According to r2SCAN+rVV10, Al4Cu2Fe3Mg in P4/mmm has a highest magnetic moment on any atom of 2.14 Bohr magnetons, a magnetisation μ_0M of 0.00 T, an absolute DOS spin polarization at E_F of 0.00 % and an energetic preference for ferromagnetism over the lowest-lying alternative ordering of -24 meV per magnetic atom.
At the HSE level, OsYO4 in P21/c shows a theoretical E_g^dir of 2.26 eV, a ρ_calc of 7.86 g/cm3 and an energy relative to competing phases of -31 meV/atom.
According to r2SCAN+rVV10, Fe3Mn4Sb3 in I4/mmm has an enthalpy of formation of 0.02 eV per atom.
According to r²SCAN, SnPdBa in P21/c has a theoretical band-gap energy of 0.00 eV.
At the r2SCAN+rVV10 level, GaInTe3 in Cm shows a magnetic moment of 0.00 Bohr magnetons per atom.
According to HSE, RhSCl in F-43m has a theoretical band-gap energy of 2.23 eV.
At the r²SCAN level, Pr2Cd6O10 in C2/m shows an atomic volume of 14.2 Å3/atom.
At the r²SCAN level, Na3Os5Pb2 in P2/m shows a ρ_calc of 10.88 g/cm3, an energy relative to competing phases of 100 meV/atom, a cohesive energy E_c of 4.98 eV per atom and a total DOS at the Fermi energy of 0.53 per eV per atom.
According to r2SCAN+DMFT at 600 K with a fixed double counting, paramagnetic, Pt2Ni13 in P-1 has a paramagnetic DMFT band gap of 0.0 eV, a maximum DMFT instantaneous local moment √⟨m_z²⟩ of 1.03 Bohr magnetons and a max. long-lived local moment m_z (DMFT, PM phase) of 0.34 Bohr magnetons.
According to the RPA on the volume (on PBEsol's orbitals), NaBaAlWO6 in P42/mmc has a V_RPA of 11.69 Å3/atom.
According to r²SCAN, AlNb3C in Cmcm has a magnetic moment of 0.00 Bohr magnetons per atom.
According to r²SCAN, LuNbO3 in R-3 has an atomic volume of 13.6 Å3/atom.
According to r²SCAN, Ta3Fe6GaSn2 in Immm has a bulk modulus K of 161 GPa.
At the r²SCAN level, CuNi3 in I4/mmm shows a G of 88 GPa and an elastic modulus (E) of 232 GPa.
At the HSE level, V2Fe3O8 in Cmc21 shows an enthalpy of formation of -2.12 eV per atom.
At the r²SCAN level, WZn2O5 in C2/m (no spin) shows an atomic volume of 13.9 Å3/atom.
At the G0W0 from HSE06 level, Sn3As8 in I213 (start: HSE06) shows a minimum direct G0W0 band gap (HSE06 starting point) of 2.78 eV and an E_g^dir − E_g (HSE06+G0W0) of 0.13 eV.
At the r2SCAN+rVV10 level, SnGa2Te in R3m shows a magnetic moment of 0.00 Bohr magnetons per atom.
At the r²SCAN level, Co2MgY in Pmma shows a highest magnetic moment on any atom of 1.88 Bohr magnetons, a magnetisation μ_0M of 0.51 T, an absolute DOS spin polarization at E_F of 21 % and an energetic preference for ferromagnetism over the lowest-lying alternative ordering of 6 meV per magnetic atom.
According to r2SCAN+U, Al2NiLiO4 in C2/m has a G of 98 GPa and an elastic modulus (E) of 245 GPa.
At the r2SCAN+rVV10 level, Ga2MoSe6 in P1 shows a ρ_calc of 5.36 g/cm3, an energy relative to competing phases of 52 meV/atom and a cohesive energy E_c of 3.73 eV per atom.
According to r²SCAN, niobium dioxide fluoride in Cmcm has a high-frequency dielectric constant ε_∞ (r2SCAN) of 3.71.
According to GGA-PBEsol, ScZrFe3Ru in R3m has an enthalpy of formation of -0.32 eV per atom.
According to r2SCANh, Be19B2C9 in R3m has an atomic volume of 6.7 Å3/atom.
At the r²SCAN level, Cu5Co3Ca in Imm2 shows a magnetic moment of 0.57 Bohr magnetons per atom.
At the HSE level, TaKS4 in P1 shows a magnetic moment of 0.00 Bohr magnetons per atom.
At the AMSET (on r2SCAN's bands) level, MgCdSe2 in Pna21 (light: 450, lifetime: 1, gap: HSE06, bands: semilocal) shows an electron mobility in the cell of 182.2 cm²/(V s) and a hole mobility in the cell of 10.7 cm²/(V s).
According to GGA-PBEsol, the cubic germanium(II) selenide(100) surface has an ionization potential (IP) of 4.33 eV. In experiments on GeSe (orthorhombic layered, Pnma), the ionisation energy is 5.12 eV ((100) face, UPS).
At the r2SCAN+rVV10 level, WBi in P3m1 shows a magnetic moment of 0.00 Bohr magnetons per atom.
At the r²SCAN level, calcium difluoride in P6/mmm shows a magnetic moment of 0.00 Bohr magnetons per atom.
At the r²SCAN level, SrNi2C2 in P4/mbm shows a ρ_calc of 4.74 g/cm3, an energy relative to competing phases of 194 meV/atom, a cohesive energy E_c of 5.22 eV per atom and a total DOS at the Fermi energy of 0.25 per eV per atom.
At the r2SCAN+rVV10 level, the nickel ditelluride(0001) surface in R-3m (no spin) shows a γ_surf of 0.26 J m-2.